Computed values

formula, space group, case, lab value, functional, remark, result
Nb3Mo3CoAg, R3, -0.75% biaxial strain in the (0001) plane, -, MACE-MPA-0 (machine-learned potential), -, "energy relative to the unstrained structure 1.352 meV per atom; average in-plane normal stress (+ tensile, − compressive) -1.780 GPa"
Fe4ZnCaO8, R3m, -, -, PBE+U, -, total magnetic moment per atom 0.7 μB per atom
Co3TeO6, R-3, -, -, CHGNet 0.3.0 (machine-learned potential), doubtful: it relaxed to a cell whose proportions differ from the given one's by over 8%, Hill-averaged shear modulus G_H 17.43 GPa; Young's modulus (Voigt–Reuss–Hill average) 48.43 GPa; c11 104.8 GPa; c12 62.71 GPa; c13 55.22 GPa; c33 99.25 GPa
Sn2PbBaO6, I4mm, -, -, MACE-MPA-0 (machine-learned potential), -, formation energy from the elements -1.9 eV atom⁻¹
2H-InAs, -, -, "InAs (wurtzite, P63mc): band gap 0.48 eV (nanostructure, 10 K, polarized photocurrent spectroscopy)", DFT-HSE06, -, calculated band gap 0.2 eV
VTiCN, P3m1, -, -, DFT-PBEsol, -, mean atomic volume 9 Å^3/atom
Ti3W3Ru7, R3m, -1.2% biaxial strain in the (0001) plane, -, PET-OMat-S (machine-learned potential), -, "energy relative to the unstrained structure 4.335 meV per atom; average in-plane normal stress (+ tensile, − compressive) -3.898 GPa"
CdMgSTe, R3m, (11-20) plane strained biaxially by +0.5%, -, PBE0@PBE, -, calculated smallest direct gap 2.073 eV
BaSrHf2O6, Pmm2, -, -, DFT-PBE, -, maximum distance from Ba to its first-shell neighbors 2.984 Å
PbFCl-type YOCl, -, (110) plane strained biaxially by +3%, unstrained YOCl (P4/nmm): volume 16.75 Å³/atom (diffraction), DFT-PBE, -, mean atomic volume 18 Å^3/atom
Sn3WTe8, P-6m2, -, -, optB88-vdW, -, mean atomic volume 32 Å^3/atom
CuMnO2, C2/m, "+1.5% uniaxial strain along [010], other dimensions held", -, DFT-PBE, doubtful: the smearing may have much effect on the result, total magnetic moment per atom 1.0 μB per atom
Al2SeS, R3m, -, -, PET-OMat-S+D3(BJ) (machine-learned potential), -, lowest zone-centre optic mode frequency (negative when imaginary) 71.22 cm⁻¹
InAuTl2Cl6, P-3m1, -, -, DFT-PBE, -, formation energy from the elements -0.9 eV atom⁻¹
LaWSb3, Pbcm, -, -, DFT-PBE, -, mean atomic volume 26 Å^3/atom
wurtzite BP, -, (0001) plane strained biaxially by +1%, -, SCAN, -, "hole effective mass (harmonic mean over directions) 0.353 m0; energy relative to the unstrained structure 3.435 meV per atom; average in-plane normal stress (+ tensile, − compressive) 4.761 GPa"
MoSTe, P63mc, -, -, GW (G₀W₀@PBE), -, calculated band gap 0.7 eV
InGaAl4P6, C222, +1.5% uniaxial strain along [010], -, PBE+D3(BJ), -, calculated smallest direct gap 1.560 eV
BiPb2TaO6, Fm-3m, -, -, PET-OMat-S (machine-learned potential), -, lowest zone-centre optic mode frequency (negative when imaginary) -201.8 cm⁻¹
TiGeSi2N4O2, P1, -, -, DFT-PBE, -, unit cell dimension a 5.096 Å; b-axis length 5.510 Å; lattice parameter c 5.529 Å; density 3.186 g/cm^3; avg. NN distance r_NN 1.712 Å
SnVO4, Pnc2, -, -, DFT (LDA), -, largest local spin magnetic moment μ_spin 0.935 μB
perovskite SnCdO3, -, -, -, DFT (LDA), -, energy difference ΔE with respect to the Cm phase -102.1 meV per atom
InBiSe3, -, "freestanding sheet, in-plane strain: +1.5%, biaxial", -, DFT-PBEsol, doubtful, electron affinity (EA) 4.8 eV
w-BN, -, -, "BN (hexagonal (layered), P63/mmc): smallest direct gap 6.42 eV (film, 300 K, photocurrent excitation spectroscopy)", PBEsol+D3(BJ), -, calculated smallest direct gap 8.260 eV
Ti2PbSrO6, P4/mmm, external pressure of 9 GPa, -, DFT-PBE, -, calculated smallest direct gap 2.130 eV
FeCdTe2, P-4m2, -, -, MACE-MPA-0 (machine-learned potential), -, mean atomic volume 32 Å^3/atom
Al2RuBiS6, R3, external pressure of 5 GPa, -, CHGNet 0.3.0 (machine-learned potential), -, mean atomic volume 18 Å^3/atom
Ag3Pd3Sn2, P-6m2, -, -, MACE-MPA-0 (machine-learned potential), without LO-TO splitting, highest phonon wavenumber at q = 0 (without LO–TO splitting) 155 cm⁻¹
Al2ScB5N8, Cm, -, -, DFT (LDA), -, calculated smallest direct gap 2.656 eV
InSc2YN4, P1, -, -, DFT-PBEsol, -, density 5.877 g/cm^3; avg. NN distance r_NN 2.251 Å; unit cell dimension a 5.670 Å; b-axis length 6.519 Å; lattice parameter c 6.542 Å; average distance from the In site to its first coordination shell 2.316 Å
ScSi2TaO8, I-4m2, +2% axial strain in the [001] direction, -, MACE-MPA-0+D3(BJ) (machine-learned potential), -, mean atomic volume 11 Å^3/atom
ZnCs2S2O6, R-3m, -, -, MACE-MPA-0+D3(BJ) (machine-learned potential), -, c44 15.65 GPa; ν (Hill average) 0.337; aggregate compressional wave velocity V_P 4.003 km s⁻¹; shear sound speed (polycrystalline) 1.984 km s⁻¹; Debye temperature (elastic) 257.0 K